We ran DFT-PBE on BaCaHf2O6 (space group I4mm) and found that its CBM effective mass is 0.59 m_0.

We ran DFT (LDA) on lithium aluminum ditelluride (space group R-3m) and found that its Voigt–Reuss–Hill shear modulus is 31.08 GPa, its modulus of elasticity (Hill average) is 75.20 GPa, its elastic tensor component C11 is 105.3 GPa, its elastic tensor component C12 is 27.03 GPa, its elastic tensor component C13 is 18.86 GPa and its elastic tensor component C33 is 62.76 GPa.

We ran revTPSS on SnSi2C3 (space group P3m1) (-2% biaxial strain in the (0001) plane) and found that its atomic volume is 12.1 Å3/atom.

We ran MACE-MPA-0 (machine-learned potential) on copper(II) oxide (space group Fm-3m) and found that its E − E(P42/mmc) is 169.8 meV/atom.

When HgSnCO (space group R3m) (under +1.8% shear between [1-100] and [0001]) is calculated with MACE-MPA-0 (machine-learned potential), the lowest zone-centre optic mode frequency (negative when imaginary) is 37.53 1/cm.

When Mo2Ir (space group Fm-3m) is calculated with MACE-MPA-0 (machine-learned potential), the ΔEf is 0.54 eV/atom.

We ran DFT (LDA) on TaCrN2 (space group P3m1) (FM ordering) and found that its DOS within ~0.4 eV of EF is 0.578 states/eV per atom, its spin polarization around the Fermi energy is -10.85 % and its maximum spin magnetic moment on a single atom is 1.318 μB.

When Cd5S2SeTe2 (space group I-4m2) (+1.2% uniaxial deformation along [001]) is calculated with AM05, the E_strained − E_unstrained is 0.320 meV/atom and the σ_uniaxial (tensile > 0) is 0.295 GPa.

We ran DFT (LDA) on RuPdAl2 (space group P4/mmm) and found that its lowest zone-centre optic mode frequency (negative when imaginary) is 124.0 1/cm.

Experimentally, HfC (Fm-3m) has a formation enthalpy of -208 kJ/mol (298 K). We ran r2SCAN+rVV10 on rock-salt HfC (space group Fm-3m) and found that its ΔEf is -1.19 eV/atom.

We ran rigid-ion Morse (force field) on rhombohedral barium titanium oxide (space group R3m) (+1.5% uniaxial deformation along [0001]) (remark: doubtful) and found that its E_strained − E_unstrained is 2.704 meV/atom and its σ_uniaxial (tensile > 0) is 4.508 GPa.

When Ti3Ta3Al2C4 (space group P3m1) is calculated with DFT-r2SCAN, the atomic volume is 13.0 Å3/atom.

We ran DFT-r2SCAN on Y2TaNbO8 (space group P2) (at 8 GPa) and found that its hole effective mass (harmonic mean over directions) is 1.813 m_0.

When TaNbMoP3 (space group Amm2) (+2% uniaxial deformation along [100]) is calculated with PET-MAD-S 1.6 (machine-learned potential), the atomic volume is 15.4 Å3/atom.

When Sc2AlN3 (space group I4/mmm) (+2% uniaxial deformation along [110]) is calculated with DFT-r2SCAN, the atomic volume is 10.6 Å3/atom.

We ran DFT-PBEsol on IrSi2 (space group Fm-3m) and found that its lowest zone-centre optic mode frequency (negative when imaginary) is 268.1 1/cm.